DFT results

anatase-type stannic oxide (space group I4_1/amd)
functional: GGA-PBEsol
volume per atom: 14 Å³ per atom
lab value: SnO2 (P42/mnm): volume = 11.91 Å³/atom (diffraction)

ordered In0.5Al0.5P (space group P3m1)
functional: PBE+D3
theoretical direct band gap: 1.365 eV
lab value: In0.5Al0.5P (zincblende random alloy, F-43m): smallest direct gap = 2.6 eV (film, low-temperature optical absorption)

CsCl-type AgLa, under biaxial strain of +1% in the (001) plane
functional: GGA-PBE
density: 7.272 g cm⁻³
mean nearest-neighbour (NN) spacing: 3.321 Å
shortest center-to-vertex distance in the La coordination polyhedron: 3.321 Å
largest La–ligand distance in the first coordination shell: 3.321 Å
ε⊥ (normal to the (001) plane): -1.779 %

CoNiSi (space group P3m1)
functional: PET-OMat-S (machine-learned potential)
E_f: -0.4 eV per atom

Cu2AgIn (space group F-43m), keeping the Li2AgIn lattice
functional: GGA-PBEsol
electronic density of states near the Fermi level (within about 0.2 eV): 0.288 states/eV per atom
average Fermi velocity: 12.32 10⁵ m/s

Cu4V3Sn4 (space group Immm)
functional: GGA-PBE
unit-cell edge length a: 4.142 Å
cell length b: 7.060 Å
c-axis length: 13.40 Å

TiPdNi2Si4 (space group Pm), (001) plane strained biaxially by -3%, remaining dimensions unchanged
functional: DFT-LDA
mean nearest-neighbour (NN) spacing: 2.321 Å
shortest center-to-vertex distance in the Ti coordination polyhedron: 2.449 Å
largest Ti–ligand distance in the first coordination shell: 2.865 Å

HfGe3O8 (space group Pmmm)
functional: SevenNet-0 (machine-learned potential)
E_f: -2.1 eV per atom

SnCdS2 (space group P-6m2)
functional: rev-vdW-DF2
theoretical band gap: 0.3 eV

Co3Pd (space group Imm2), FM ordering
functional: GGA-PBE
volume per atom: 12 Å³ per atom

GaBiO4 (space group P3_121), under biaxial strain of +1.5% in the (0001) plane
functional: r2SCAN meta-GGA
theoretical band gap: 1.3 eV

ordered Sn0.25Si0.25Ge0.5 (space group Pmm2)
functional: GGA-PBEsol
volume per atom: 25 Å³ per atom

ThAu (space group Cmcm), +1.5% biaxial strain in the (001) plane
functional: rVV10+SOC
electronic density of states near the Fermi level (within about 0.2 eV): 1.100 states/eV per atom
average Fermi velocity: 3.014 10⁵ m/s

w-aluminium nitride, +0.5% axial strain in the [0001] direction
functional: SevenNet-l3i5+D3(BJ) (machine-learned potential)
volume per atom: 10 Å³ per atom
lab value: unstrained AlN (P63mc): volume = 10.43 Å³/atom (diffraction)

KVH3 (space group Pm-3m)
functional: HSE06 hybrid DFT
theoretical band gap: 4.2 eV

zinc-blende GaN (space group F-43m)
functional: DFT-LDA
⟨ε∞⟩: 5.891
lab value: electronic permittivity = 5.35 (zinc blende, single crystal, 300 K)